Calculated properties

CHGNet 0.3.0 (machine-learned potential) gives cubic Co2Zr (space group Fd-3m) (remark: without LO-TO splitting) a top optical phonon of 153 cm-1.

MACE-MPA-0 (machine-learned potential) gives ZrMn4Al8 (space group I4/mmm) (remark: without LO-TO splitting) a top optical phonon of 337 cm-1.

PBEsol predicts that tetragonal SrN2 (space group I4/mmm) (remark: without LO-TO splitting) has a top optical phonon of 1566 cm-1.

PET-OMAD-S (machine-learned potential) predicts that hexagonal CuAu2LiSe2 (space group P-6m2) (remark: without LO-TO splitting) has a top optical phonon of 295 cm-1.

PBE gives rhombohedral Mg2PCl (space group R3m) (+2.4% isotropic strain within the (0001) plane) (remark: without LO-TO splitting) a top optical phonon of 385 cm-1.

PET-OMat-S (machine-learned potential) predicts that hexagonal Au5Sr (space group P6/mmm) ([0001] axis strained uniaxially by +0.75%) (remark: without LO-TO splitting) has a top optical phonon of 161 cm-1.

PBE+D3(BJ) gives ReSSe (space group P-6m2) (remark: without LO-TO splitting) a top optical phonon of 343 cm-1.

PET-OMat-S (machine-learned potential) predicts that tetragonal Co6MoAl (space group P4/mmm) (remark: without LO-TO splitting) has a top optical phonon of 337 cm-1.

MACE-MPA-0 (machine-learned potential) predicts that orthorhombic NbHfSr2O6 (space group Pmmm) (remark: without LO-TO splitting) has a top optical phonon of 689 cm-1.

PBE gives Mg4V2O9 (space group P-3c1) (remark: without LO-TO splitting) a top optical phonon of 770 cm-1.

PET-MAD-S 1.6 (machine-learned potential) gives hexagonal Hg2AsF (space group P-6m2) (remark: without LO-TO splitting) a top optical phonon of 216 cm-1.

AM05 gives cubic ScN (remark: without LO-TO splitting) a top optical phonon of 300 cm-1. Experimentally, ScN (Fm-3m) has a highest zone-centre phonon of 340.7 cm⁻¹ (film, spectroscopic ellipsometry).